First-principles data

Q: What does DFT (LDA) give for ZrIrCuAl in F-43m?
A: The volume is 15.0 Å³/atom.

Q: What does DFT-HSE06 give for hexagonal Ba₂NiAuAs₂ in P6̄m2?
A: The DOS near E_F (about ±0.2 eV) is 0.219 states/eV per atom.

Q: What does MACE-MPA-0 (machine-learned potential) give for tetragonal KNaTiWN₄ in I4̄?
A: The E_f is -0.83 eV atom⁻¹.

Q: What does HSEsol give for rhombohedral Mo₂TiS₃Se₃ in R3 (cell parameters taken from Zr₂TiS₃Se₃)?
A: The maximum spin magnetic moment on a single atom is 1.708 μB.

Q: What does DFT-PBEsol give for TiWCAs in P63mc?
A: The volume is 12.9 Å³/atom.

Task: estimate the DFT-PBEsol result for rhombohedral Au₃NbS₃Te in R3m.
Answer: E_f -0.35 eV atom⁻¹

Task: estimate the r2SCAN+rVV10 result for monoclinic Nb₆W in C2/m.
Answer: DOS near E_F (about ±0.2 eV) 1.186 states/eV per atom

Q: What does DFT-r2SCAN give for tetragonal ScRhAu₂ in P4/mmm (+3% [110] uniaxial strain, lateral dimensions fixed)?
A: The DOS near E_F (about ±0.2 eV) is 0.140 states/eV per atom, the ΔE vs. the undeformed cell is 8.844 meV per atom and the applied uniaxial stress (σ > 0 for tension) is 5.471 GPa.

Q: What does r2SCAN+rVV10 give for orthorhombic FeGa in Cmcm (remark: not the ground state)?
A: The volume is 13.1 Å³/atom.
Experimentally, FeGa (R-3m) has a volume of 13.33 Å³/atom (diffraction).

Q: What does r2SCAN+rVV10 give for monoclinic SnMoS₄ in Cm (remark: without LO-TO splitting)?
A: The top zone-centre optical mode is 384 cm-1.

Q: What does r2SCANh give for rhombohedral Mn₃Mg₂STe₄ in R3m (remark: not the ground state)?
A: The maximum spin magnetic moment on a single atom is 4.658 μB.

Task: estimate the DFT-PBEsol result for Fe6TlGe in P4/mmm.
Answer: bulk elastic modulus 187 GPa

Task: estimate the SevenNet-0 (machine-learned potential) result for rhombohedral ordered Hg₀.₇₅Zn₀.₂₅Se in R3m.
Answer: lowest q = 0 optical phonon frequency ν_opt (minus sign if imaginary) 16.64 cm-1

Q: What does DFT-PBEsol give for hexagonal MgHf₄InN₂ in P6̄m2 (cell parameters taken from MgTi₄InN₂)?
A: The electrical resistivity at 300 K is 35.2 μΩ·cm.

Task: estimate the WC result for trigonal GaAl₅SbAs₅ in P3m1 (biaxially strained by -4.5% in the (0001) plane).
Answer: ΔE vs. the undeformed cell 49.80 meV per atom and average in-plane normal stress (+ tensile, − compressive) -7.612 GPa

Task: estimate the LDA (VWN) result for cubic Sr₂YAuO₆ in Fm3̄m.
Answer: computed direct band gap 1.930 eV

Q: What does SevenNet-0 (machine-learned potential) give for tetragonal ordered CdS₀.₈Te₀.₂ in I4̄m2?
A: The E_f is -0.60 eV atom⁻¹.

Task: estimate the DFT-r2SCAN result for ZrTi2CuIn2 in I4/mmm.
Answer: E_f -0.21 eV atom⁻¹

Task: estimate the SCAN0 result for tetragonal In₄NP₂As in P4̄m2.
Answer: computed direct band gap 1.191 eV

Q: What does RPA@r2SCAN give for monoclinic NbWS₄ in P2/m (remark: doubtful: the cell and its end members may not have kept one structure)?
A: The energy relative to the composition-weighted average of NbS₂ and WS₂ in their R3̄m forms is 7.515 meV per atom.

Q: What does rVV10 give for 3R graphite (C) (+1% axial strain in the [112̄0] direction)?
A: The volume is 9.0 Å³/atom.
In the lab, unstrained C (R-3m) shows a volume of 8.74 Å³/atom (diffraction).

Task: estimate the HSE03 result for tetragonal AgAl in P4/mmm.
Answer: DOS near E_F (about ±0.2 eV) 0.344 states/eV per atom and average v_F 9.631 10⁵ m/s

Task: estimate the PET-OMAD-S (machine-learned potential) result for triclinic CuNb₂S₅O in P1 (remark: without LO-TO splitting).
Answer: top zone-centre optical mode 628 cm-1

Task: estimate the DFT (LDA) result for CsO4I in I41/amd.
Answer: E_f -0.94 eV atom⁻¹

Task: estimate the PBEsol+D3(BJ) result for rhombohedral SrCdSn₂O₆ in R3.
Answer: directionally averaged hole effective mass (harmonic mean) 2.123 mₑ

Task: estimate the MACE-MPA-0 (machine-learned potential) result for Ba2Sr2AsSbCl2 in P2/m.
Answer: bulk elastic modulus 23 GPa

Task: estimate the DFT-HSE06 result for monoclinic Cu₄Zn₂Si₂Se₇S in Pm.
Answer: computed E_gap 1.79 eV

Task: estimate the PET-MAD-S 1.6 (machine-learned potential) result for monoclinic RbAgF₅ in C2/m.
Answer: bulk elastic modulus 26 GPa

Task: estimate the SevenNet-l3i5+D3(BJ) (machine-learned potential) result for tetragonal KN₃ in P4/mmm.
Answer: volume 17.2 Å³/atom
Measurements on KN3 (I4/mcm) find a volume of 16.62 Å³/atom (diffraction).

Task: estimate the DFT-PBEsol result for monoclinic InAl₂As₂P in Cm (remark: doubtful).
Answer: direction-averaged optical dielectric constant 10.29 and zero-frequency electronic refractive index (directional average) 3.207

Task: estimate the DFT-r2SCAN result for trigonal TaZrC in P3m1 (cell parameters taken from HfZrC).
Answer: basal-plane ρλ 10.20 10⁻¹⁶ Ω m² and ρλ figure of merit for c-axis transport 8.245 10⁻¹⁶ Ω m²

Task: estimate the RPA@r2SCAN result for rhombohedral ZrTi₂B₆ in R3̄m.
Answer: E_f -1.02 eV atom⁻¹